Calculated properties

BiFrN2 (Fd-3m) / PET-MAD-S 1.6 (machine-learned potential) / enthalpy of formation 0.9 eV atom⁻¹
ZnCuMg4 (I422) / PET-OMat-S (machine-learned potential) (remark: without LO-TO splitting) / highest optical phonon frequency at Γ 256 1/cm
zinc tungstate (P2/c), +2% uniaxial strain parallel to [010] / HSE / atomic volume 11 Å3/atom; vs lab value: unstrained ZnWO4 (P2/c): volume 11.03 Å³/atom (diffraction)
Ga2InB2P5 (R3m) / BEEF-vdW / enthalpy of formation 0.0 eV atom⁻¹
zirconium trisulfide (P2_1/m) / r²SCAN+D3(BJ) / lattice parameter along the a axis 5.136 Å / b lattice parameter 3.634 Å / lattice constant c 8.992 Å / volumetric mass density 3.738 g cm⁻³ / average nearest-neighbor distance ⟨dNN⟩ 2.336 Å / lattice angle β of the conventional cell 97.24 deg; vs lab value: a = 5.12, b = 3.62, c = 8.98 Å (powder X-ray diffraction, on the paper's own axes), density 3.66 g/cm³ (monoclinic, 298 K)
Si2GeSn (Cm), [010] axis strained by -1.5%, remaining dimensions unchanged / r²SCAN / strain energy 2.339 meV per atom / longitudinal stress in uniaxial tension (+) or compression (−) -2.046 GPa
KGaTe2 (I-42d) / HISS / computed bandgap energy 2.6 eV
Al7Ru2 (P-31m) / HSE (remark: doubtful) / density of states within about 0.2 eV of the Fermi energy 0.406 states/eV per atom